Calculated properties

[DFT-PBE] Zn₅Se₂Te₃ (I4̄m2, No. 119): C13 = 37.25 GPa, C33 = 67.61 GPa, C44 = 30.86 GPa, νH = 0.287, longitudinal sound speed in the polycrystalline material = 3.870 km s⁻¹, polycrystalline transverse sound velocity = 2.117 km s⁻¹
[DFT-r2SCAN] anti-CdCl2-type cesium monoxide, under biaxial strain of -2.25% in the (0001) plane: mean atomic volume = 34 Å³/atom; vs measured: unstrained Cs2O (R-3m): volume = 33.10 Å³/atom (diffraction)
[EAM (force field)] WMoAl10 (P312): B0 = 69 GPa
[GW (G₀W₀@PBE)] Mg₃ZnO₄ (Pm3̄m, No. 221), under uniaxial strain of +1% in the [110] direction, other dimensions fixed: theoretical band gap = 4.1 eV
[DFT-r2SCAN] Y₂Sc₃AlN₆ (C2/m, No. 12), pressurized to 5 GPa: mean atomic volume = 12 Å³/atom
[DFT-PBE] Sc₃GaO₆ (R3, No. 146): theoretical band gap = 4.2 eV
[PET-OMat-S (machine-learned potential)] Li₃NbS₄ (P4̄3m, No. 215), under biaxial strain of +2.25% in the (001) plane (remark: without LO-TO splitting): highest Γ-point phonon frequency = 466 cm^-1
[DFT-HSE06] SnSi₂Ge₃ (Imm2, No. 44), under biaxial strain of -1.2% in the (001) plane: theoretical smallest valence-to-conduction band gap at the same k-point = 1.190 eV
[DFT-r2SCAN] YScAlN3 (Imm2) (remark: doubtful: it includes the strain energy of another functional's geometry): heat of formation = -1.7 eV/atom
[CHGNet 0.3.0 (machine-learned potential)] fluorite-type cobalt disilicide (Fm3̄m, No. 225), under biaxial strain of +1.2% in the (001) plane: mean atomic volume = 13 Å³/atom; vs measured: unstrained CoSi2 (Fm-3m): volume = 12.87 Å³/atom (diffraction)
[PW91] Ga₃AlP₄ (Amm2, No. 38), under biaxial strain of -2% in the (001) plane: mean atomic volume = 21 Å³/atom
[DFT-PBEsol] In₂GeSiO₇ (Cm, No. 8), under biaxial strain of +1% in the (001) plane: lattice constant a = 6.647 Å, unit cell dimension b = 8.834 Å, cell parameter along the c axis = 4.804 Å, ρ = 5.336 g cm⁻³, average nearest-neighbor distance ⟨dNN⟩ = 1.763 Å, distance from silicon to the closest atom in its first coordination shell = 1.615 Å